DFT results

formula; space group; functional; result; experiment
NbBiK2O6; R3; r2SCAN; magnetization M 0.00 μB per atom; -
PtNa2O2; Immm; r2SCAN; average volume per atom 13.5 A^3/atom; volume = 13.71 Å³/atom (diffraction)